Computed values

cubic Ba2LaAuO6 [Fm-3m, No. 225] by HISS -> calculated minimum vertical band gap 4.395 eV
monoclinic InBiO4 [P2/c, No. 13], under biaxial strain of -1.5% in the (001) plane by PET-OMAD-S (machine-learned potential) (remark: without LO-TO splitting) -> highest optical phonon frequency at Γ 652 cm^-1
rhombohedral Rb2AuH [R-3m, No. 166] by DD-PBE0 -> calculated minimum vertical band gap 3.739 eV
tetragonal Ag2CuSiTe4 [I-42m, No. 121], +3% uniaxial deformation along [001], cell otherwise fixed by hybrid DFT (HSE06) -> density of states within about 0.2 eV of the Fermi energy 0.419 states/eV per atom, strain energy per atom 5.195 meV per atom, tension-positive uniaxial stress 1.900 GPa
monoclinic W2Ta2C3 [C2/m, No. 12] by r2SCAN-L (remark: doubtful: it includes the strain energy of another functional's geometry) -> enthalpy of formation -0.33 eV per atom
monoclinic Ba2Ca2SiGeSe8 [Pm, No. 6] by DD-RSH-CAM -> calculated minimum vertical band gap 3.345 eV
CsBrCl2 [P63/mmc] by DFT-PBEsol (remark: without LO-TO splitting) -> highest optical phonon frequency at Γ 303 cm^-1
hexagonal Mo4AuC2As [P-6m2, No. 187] by PET-OMat-S (machine-learned potential) -> single-crystal elastic constant C44 82.19 GPa, Hill-averaged Poisson ratio 0.336, aggregate compressional wave velocity V_P 5.302 km s⁻¹, polycrystalline transverse sound velocity 2.638 km s⁻¹, θ_D^el 367.2 K
anatase-type TaNO, under biaxial strain of +1.5% in the (001) plane by PET-OMAD-S (machine-learned potential) -> cell volume per atom 13.1 Å3/atom [measured: unstrained TaNO (P21/c): volume = 10.76 Å³/atom (diffraction)]
tetragonal TaCuZn2 [P4mm, No. 99] by vdW-DF2 -> cell volume per atom 16.2 Å3/atom
trigonal K3Lu3SeS5 [P31m, No. 157] by DFT-PBEsol -> m_h* (harmonic average over directions) 0.462 m_0, Voigt–Reuss–Hill shear modulus 27.82 GPa, isotropic Young's modulus in the Voigt–Reuss–Hill (VRH) scheme 69.50 GPa, highest phonon frequency at q = 0 for the cell used in the calculation 270.5 cm^-1, mixing enthalpy with respect to P-3m1 KLuSe2 and P-3m1 KLuS2 2.982 meV per atom, Hill-averaged Poisson ratio 0.249
Ti2Ru [Cmcm] by OFR2 -> calculated bandgap energy 0.00 eV
orthorhombic Ti2Ga3N5 [Imm2, No. 44] by hybrid DFT (HSE06) -> calculated bandgap energy 0.00 eV
rhombohedral Ba2LaNbO6 [R-3, No. 148], under biaxial strain of -0.8% in the (0001) plane by DFT-PBEsol -> cell volume per atom 15.7 Å3/atom [measured: unstrained Ba2LaNbO6 (C2/m): volume = 15.61 Å³/atom (300 K, diffraction)]
CaO2 [C2/c] by DFT (r2SCAN) -> cell volume per atom 12.6 Å3/atom
rhombohedral TiCl2 [R3m, No. 160] by PBEsol+DMFT -> maximum long-time d-shell magnetic moment in the paramagnetic phase 0.061 Bohr magnetons, largest instantaneous d-shell moment m_inst 1.549 Bohr magnetons
tetragonal ZrTiNi2Cu2In2 [P-4m2, No. 115] by MACE-MPA-0 (machine-learned potential) -> Voigt–Reuss–Hill shear modulus 55.20 GPa, isotropic Young's modulus in the Voigt–Reuss–Hill (VRH) scheme 145.3 GPa, single-crystal elastic constant C11 228.7 GPa, single-crystal elastic constant C12 54.90 GPa, single-crystal elastic constant C13 111.7 GPa, single-crystal elastic constant C33 168.3 GPa
rhombohedral Zr3S2Se4 [R3, No. 146], under 1 GPa by r2SCAN+D3(BJ) -> cell volume per atom 23.9 Å3/atom
orthorhombic Ti3Ta2NbV3Ru3 [Cmm2, No. 35] by PET-OMat-S (machine-learned potential) (remark: without LO-TO splitting) -> highest optical phonon frequency at Γ 301 cm^-1
rhombohedral Ce2TeH4 [R-3m, No. 166] by mBEEF -> density of states within about 0.2 eV of the Fermi energy 1.875 states/eV per atom, degree of spin polarisation around E_F 100 %, largest on-site spin moment 0.904 Bohr magnetons
orthorhombic SrAl2TeSe3 [Aem2, No. 39] by DFT-PBEsol -> enthalpy of formation -1.13 eV per atom
tetragonal SmAg2In [I4/mmm, No. 139] by DFT (r2SCAN) -> enthalpy of formation -0.32 eV per atom
tetragonal Rb2MgGeTe4 [I-42m, No. 121], under biaxial strain of +1.6% in the (100) plane by DFT (r2SCAN) (remark: doubtful) -> low-frequency dielectric constant 8.6
Mn2As [P4/nmm], on the lattice of Mn2Sb by DFT-PBEsol -> magnetic moment 1.77 μB per atom